Simulation summary

We ran DFT (PBE) on In5P4As in R3m and found that its lowest optical phonon at the zone centre (negative if imaginary) is 34.94 cm⁻¹.
We ran DFT (PBE) on MgPdO2 in Pmna and found that its lowest optical phonon at the zone centre (negative if imaginary) is 94.51 cm⁻¹.
When WO3 in Pbca (+1% [001] uniaxial strain) is calculated with PET-OMat-S (machine-learned potential) (remark: doubtful), the volume is 14.4 Å³ per atom. In experiments on unstrained WO3 (P21/c), the volume is 13.24 Å³/atom (diffraction).
When CuAu-ordered Ga2SbAs is calculated with revTPSS, the volume is 25.8 Å³ per atom.
When Zr5CN4 in C2/m (+1.6% isotropic strain within the (100) plane) is calculated with DFT (PBEsol), the density of states within about 0.2 eV of the Fermi level is 0.302 states/eV per atom, the energy relative to the unstrained cell is 9.477 meV/atom and the mean in-plane stress, positive in tension is 7.890 GPa.
When LiZnSb in P4/nmm is calculated with r2SCAN meta-GGA, the volume is 20.9 Å³ per atom.
We ran PBE+D3(BJ) on AlBNP in P-6m2 (+2% biaxial strain in (0001), no Poisson relaxation) and found that its mean distance to the nearest neighbour is 1.859 Å, its shortest distance from N to its first shell of neighbours is 1.859 Å and its longest distance from N to its first shell of neighbours is 1.859 Å.
When a 2D slab of TaS2 is calculated with r2SCAN meta-GGA, the work function is 5.11 eV.
When TaW2MoS8 in Pmm2 is calculated with r²SCAN+rVV10, the density of states within about 0.4 eV of the Fermi level is 0.246 states/eV per atom.
When In3PAs2 in I-4m2 is calculated with DFT (PBE) (remark: without LO-TO splitting), the highest zone-center phonon frequency is 288 cm⁻¹.
When SnGe2SiO8 in Cmm2 (+2% biaxial strain in the (001) plane) is calculated with r2SCAN meta-GGA, the calculated smallest direct gap is 1.883 eV.
When Co6ZrSiGe5 in P6mm is calculated with DFT (PBEsol), the lattice constant a is 4.971 Å, the lattice constant c is 7.690 Å, the density is 8.438 g/cm³, the mean distance to the nearest neighbour is 2.419 Å, the shortest distance from Co to its first shell of neighbours is 2.392 Å and the longest distance from Co to its first shell of neighbours is 2.594 Å.
We ran DFT-LDA on LiTiO2 in R-3m (at the lattice parameters of LiAlO2) and found that its density of states within about 0.2 eV of the Fermi level is 0.339 states/eV per atom and its mean Fermi velocity is 4.446 10⁵ m/s.
When Ni4PtSi3 in R3 (at the lattice parameters of Ni4GeSi3) is calculated with DFT (PBE), the mean distance to the nearest neighbour is 2.308 Å and the mean distance from the Pt site to its 7 nearest neighbours is 2.562 Å.
We ran WC on CoAl3 in P4/mmm and found that its density of states within about 0.2 eV of the Fermi level is 0.450 states/eV per atom and its mean Fermi velocity is 5.731 10⁵ m/s.
We ran DFT (PBEsol) on LaBiFe2O6 in R3 and found that its volume is 11.3 Å³ per atom.